## InPbTe in C2/m, no. 12
DFT (LDA) results
theoretical band-gap energy: 0.00 eV

## Ca2MgCu3Sn4 in C222, no. 21, Ni-on-Cu substitution (Ni(Cu)) (8-fold site), 1 out of 9
optB88-vdW results
remark: doubtful: it includes the strain energy of another functional's geometry
substitution energy E_sub: -0.06 eV

## CsTlCu2Cl4 in I222
DFT (PBEsol) results
lowest zone-center optical phonon frequency (negative if imaginary): 23.19 cm^-1

## Hf2In in P21/m
HSEsol results
theoretical band-gap energy: 0.00 eV

## cubic magnesium germanide
hybrid DFT (HSE06) results
theoretical largest Eg near the Fermi energy: 0.571 eV
theoretical E_LUMO − E_HOMO: 0.571 eV
measured: band gap 0.54 eV (polycrystal)

## Cd2Hg4SeS5 in P1
DFT (r2SCAN) results
formation energy per atom: -0.39 eV/atom

## BaCu2HfSe4 in I222, (100) surface, 12.6 Å film
DFT (LDA) results
E_vac − E_CBM: 4.34 eV

## CaInAs in P4/nmm, (110) surface, 11.7 Å film
HSE12 results
remark: doubtful: it includes the strain energy of another functional's geometry
specific surface energy: 0.39 J m-2

## Y5MoWS12 in C2, no. 5
DFT (PBEsol) results
spin polarisation of the electronic states near the Fermi level: 17.24 %
highest spin moment of any atom: 0.403 μB

## MgCu3S2Te2 in C2, no. 5
SevenNet-0 (machine-learned potential) results
formation energy per atom: -0.36 eV/atom

## SrZn2Al6 in P4/mmm, no. 123, neutral Sr antisite on the Al site (Sr(Al)) (site 1 of 3), periodic cell with 36 atoms
HSE03 results
density of states N(E) averaged over approximately EF ± 0.4 eV: 0.369 states/eV per atom

## LaNb2Al4 in I4/mmm, neutral La-on-Nb antisite, 28-atom cell, from the pure elements
PET-OMat-S (machine-learned potential) results
E_form: 1.55 eV